Y2PtTe (R3m) was studied in PET-OMat-S (machine-learned potential), where its mean atomic volume equals 27.6 Å³ per atom.

tetragonal Au1 Cu1 V3 (No. 107) was studied in r²SCAN, where its enthalpy of formation equals -0.06 eV/atom.

AgBSeS (Cc) was studied in LDA, where its mean atomic volume equals 18.9 Å³ per atom.

MgZn3Se2Te2 (P3m1) (-2.4% biaxial strain in the (0001) plane) was studied in HSE06 (remark: without LO-TO splitting), where its highest phonon wavenumber at q = 0 (without LO–TO splitting) equals 316 cm-1.

L21 NbRu<sub>2</sub>Al (-1.6% uniaxial strain along [001]) was studied in PBEsol (remark: without LO-TO splitting), where its highest phonon wavenumber at q = 0 (without LO–TO splitting) equals 321 cm-1.

B8 BaO (-2% biaxial strain in the (10-10) plane) was studied in rigid-ion Morse (force field), where its strain energy per atom equals 5.318 meV/atom and its half-trace of the in-plane stress tensor (compression negative) equals -2.075 GPa.

Within BLYP, NbPd3 (P63/mmc) (remark: doubtful: it includes the strain energy of another functional's geometry) is found to have an enthalpy of formation of -0.33 eV/atom.

trigonal Cl6 Ge1 Rb1 Sc1 (No. 149) (-2.25% biaxial strain in the (10-10) plane, other dimensions held) was studied in r²SCAN (remark: without LO-TO splitting), where its highest phonon wavenumber at q = 0 (without LO–TO splitting) equals 314 cm-1.

rhombohedral Al1 H6 Mn1 (No. 148) was studied in PET-OMat-S (machine-learned potential), where its compression modulus equals 20 GPa.

Heusler FeCo2Ge (Fm-3m) (+1.6% uniaxial strain along [111], other dimensions held) was studied in LAK, where its density of states within about 0.2 eV of the Fermi energy equals 0.148 states/eV per atom, its spin polarization near the Fermi level equals 98.88 % and its maximum site-projected spin moment equals 3.139 μ_B.

Within AM05, K2NiF4-type Ba<sub>2</sub>RuO<sub>4</sub> is found to have a density of states within about 0.2 eV of the Fermi energy of 0.562 states/eV per atom.

Within MACE-MPA-0 (machine-learned potential), BaHfSiO5 (C2/c) is found to have an enthalpy of formation of -3.32 eV/atom.

Within sX-LDA, MnSe (R-3m) is found to have a calculated bandgap energy of 2.36 eV. In experiments on MnSe (NaCl type, Fm-3m), the band gap is 2.5 eV.

tetragonal In4 N1 P2 Sb1 (No. 115) was studied in HSE06, where its elastic tensor component C<sub>33</sub> equals 90.18 GPa, its elastic tensor component C<sub>44</sub> equals 38.66 GPa, its VRH Poisson's ratio equals 0.305, its Vickers hardness predicted by an empirical model equals 4.854 GPa, its longitudinal sound velocity v<sub>l</sub> (polycrystalline) equals 4.545 km s⁻¹ and its polycrystalline shear wave velocity equals 2.409 km s⁻¹.

Within PBEsol, orthorhombic Pd1 Ti1 Zr1 (No. 63) is found to have an enthalpy of formation of -0.44 eV/atom.

monoclinic Re1 S1 Se1 (No. 10) was studied in HSE06, where its calculated bandgap energy equals 0.00 eV. Measurements on Re1 S1 Se1 (alloy, P-1) find an optical gap of 1.39 eV (exciton peak in optical absorption).

orthorhombic Ta3 W1 (No. 65) was studied in HSE06, where its density of states within about 0.2 eV of the Fermi energy equals 0.825 states/eV per atom and its avg. Fermi velocity v<sub>F</sub> equals 5.707 10⁵ m/s.

Within vdW-DF3-opt1, tetragonal Al5 As1 P4 (No. 119) (at 2 GPa) is found to have a calculated bandgap energy of 1.42 eV.

Within PBEsol, monoclinic Hg4 Mg1 S1 Se1 Te3 (No. 8) (remark: without LO-TO splitting) is found to have a highest phonon wavenumber at q = 0 (without LO–TO splitting) of 307 cm-1.

Within PET-OMat-S (machine-learned potential), Hf4NiAl (I422) is found to have an elastic tensor component C<sub>44</sub> of 31.96 GPa, a VRH Poisson's ratio of 0.397, a longitudinal sound velocity v<sub>l</sub> (polycrystalline) of 3.494 km s⁻¹, a polycrystalline shear wave velocity of 1.445 km s⁻¹ and a Debye characteristic temperature from elastic data of 182.2 K.

rhombohedral Au3 K1 Na2 Sb2 (No. 166) was studied in HSE06, where its enthalpy of formation equals -0.46 eV/atom.

tetragonal Ni5 Pt1 Sn2 (No. 139) was studied in PBEsol, where its compression modulus equals 197 GPa.

tetragonal Cd1 Ni2 Si2 (No. 139) was studied in HSE06, where its calculated bandgap energy equals 0.00 eV.

isokite (CaMgPO<sub>4</sub>F) (+1.12% shear strain between [100] and [010]) was studied in r²SCAN, where its static dielectric constant κ equals 12.6.

Ru was studied in PBEsol+DMFT, where its maximum PM-phase persistent d-shell moment equals 0.096 μ_B, its largest unscreened (instantaneous) d-shell local moment equals 1.586 μ_B and its quasiparticle mass renormalization equals 1.187.

Within PBEsol, orthorhombic Ba1 Ca1 O4 Sr2 (No. 65) (-1.6% biaxial strain in the (001) plane) is found to have a strain energy per atom of 4.973 meV/atom and a half-trace of the in-plane stress tensor (compression negative) of -3.003 GPa.

Li2CdI4 (P-42m) was studied in HSE06, where its mean atomic volume equals 37.7 Å³ per atom.

tetragonal Ga2 Pt3 Zn1 (No. 123) was studied in PBEsol (remark: without LO-TO splitting), where its highest phonon wavenumber at q = 0 (without LO–TO splitting) equals 197 cm-1.

Within r²SCAN, Cu2CdSnTeS3 (Cm) is found to have a maximum phonon frequency at Γ (simulation cell) of 323.8 cm-1 and an alloy formation enthalpy from the I-42m parent compounds Cu<sub>2</sub>CdSnTe<sub>4</sub> and Cu<sub>2</sub>CdSnS<sub>4</sub> of 27.95 meV/atom.

Within revTPSS, rhombohedral Hg2 Mg2 Se3 Te1 (No. 160) (remark: doubtful: it includes the strain energy of another functional's geometry) is found to have an enthalpy of formation of -0.63 eV/atom.

H2CdO2 (Cm) (+2% biaxial strain in the (001) plane) was studied in BEEF-vdW, where its calculated bandgap energy equals 1.85 eV. Experimentally, H2CdO2 (P-3m1) has a band gap of 4.45 eV (nanostructure, 40 nm, optical absorption).

Within r²SCAN, tI16-B<sub>2</sub>CO (at 10 GPa) (remark: without LO-TO splitting) is found to have a highest phonon wavenumber at q = 0 (without LO–TO splitting) of 1263 cm-1.